Calculations on CdCs2Te2 (space group No. 72) (lattice parameters set to Fr2CdTe2 values) with r2SCAN yield a static dielectric constant ε0 of 8.6.
Calculations on Ga4P3As (space group No. 156) (+1% biaxial strain parallel to (11-20), zero out-of-plane strain) with r2SCAN (remark: without LO-TO splitting) yield an ω_max(Γ) of 372 cm^-1.
With r2SCANh, we obtain for NbLa2LiO6 (space group No. 14) (strained +4.5% in shear between [001] and [010]) a computed energy band gap of 4.86 eV.
Calculations on Zr3Mg (space group No. 139) with PET-MAD-S 1.6 (machine-learned potential) yield a lowest ω_opt(Γ) (< 0 if imaginary) of 83.42 cm^-1.
Calculations on Ga4S4TeSe (space group No. 44) with PBEsol yield a lowest ω_opt(Γ) (< 0 if imaginary) of 49.06 cm^-1, a direction-averaged optical dielectric constant of 6.168 and a static refractive index n(0) averaged over directions of 2.483.
With revPBE0, we obtain for InCuSe2 (space group No. 156) (remark: doubtful: it includes the strain energy of another functional's geometry) a total-energy difference E − E_I-42d of 76.41 meV per atom.
With PBEsol, we obtain for YAgSe2 (space group C2) an isotropic aggregate VS of 1.825 km s⁻¹ and a Debye temperature from elastic wave velocities of 212.3 K.
With PBEsol, we obtain for TaSi5Mo2Ru4 (space group I4/mmm) a lowest ω_opt(Γ) (< 0 if imaginary) of 93.27 cm^-1.
With r2SCAN+D3(BJ)-ATM, we obtain for HfPdIn (space group Cmcm) a V/N of 18.8 A^3/atom.
Calculations on Al4Ga2N5P (space group No. 156) with PBEsol yield a formation enthalpy of -0.89 eV per atom.
With r2SCAN, we obtain for InSc3N4 (space group No. 139) a unit cell dimension a of 4.547 Å, a lattice parameter c of 9.123 Å, a theoretical density of 5.382 g/cm³, an average nearest-neighbour interatomic distance of 2.248 Å, a minimum distance from Sc to its nearest neighbors of 2.203 Å and a longest Sc bond length in the first coordination shell of 2.281 Å.
With r2SCAN, we obtain for L10 PdMn (space group No. 123) (-1.5% uniaxial deformation along [110]) a V/N of 14.9 A^3/atom. As measured, unstrained PdMn (P4/mmm) has a volume of 14.84 Å³/atom (diffraction).
With vdW-DF-cx, we obtain for InHgF3 (space group Pm-3m) (remark: doubtful) a harmonic mean of the directional hole effective masses of 0.831 mₑ.
With PBEsol, we obtain for ZnNiPt2 (space group No. 65) a ν (Hill average) of 0.333, an aggregate compressional wave velocity VP of 4.662 km s⁻¹, an isotropic aggregate VS of 2.335 km s⁻¹ and a Debye temperature from elastic wave velocities of 329.0 K.
With r2SCAN+D3(BJ), we obtain for Rh5Mg (space group No. 155) (pressurized to 3 GPa) a N(E) within ~0.2 eV of EF of 1.325 states/eV per atom.
With r2SCAN, we obtain for AlZnLa (space group No. 46) a formation enthalpy of -0.48 eV per atom.
Calculations on Be2PN3 (space group No. 36) (pressurized to 10 GPa) with HISS yield a computed energy band gap of 7.10 eV.
Calculations on Ga5N3As2 (space group No. 160) with SOGGA (remark: without LO-TO splitting) yield an ω_max(Γ) of 628 cm^-1.
With PBEsol, we obtain for La3ZnCd (space group Cmcm) a N(E) within ~0.4 eV of EF of 1.038 states/eV per atom, a G_Hill of 19.57 GPa, a Hill-averaged Young's modulus of 49.42 GPa, a highest Γ-point phonon frequency of the simulation cell of 130.2 cm^-1, a mixing enthalpy with respect to I4/mmm La3Zn2 and I4/mmm La3Cd2 of 16.76 meV per atom and a ν (Hill average) of 0.263.
Calculations on YSeF (space group No. 129) with r2SCAN yield a highest Γ-point phonon frequency of the simulation cell of 323.8 cm^-1.
With mBEEF, we obtain for Ca2PtB (space group R3m) (remark: doubtful) a mean Fermi speed of 3.631 10⁵ m/s.
With r2SCAN+rVV10, we obtain for PbCaSO6 (space group No. 149) (remark: doubtful) a harmonic mean of the directional hole effective masses of 4.521 mₑ.
With PBEsol, we obtain for Zn4CdTe5 (space group No. 156) (-1% (0001) biaxial strain) (remark: doubtful) a direction-averaged optical dielectric constant of 8.808 and a static refractive index n(0) averaged over directions of 2.968.
With vdW-DF, we obtain for InBNAs (space group Amm2) a harmonic mean of the directional hole effective masses of 0.247 mₑ.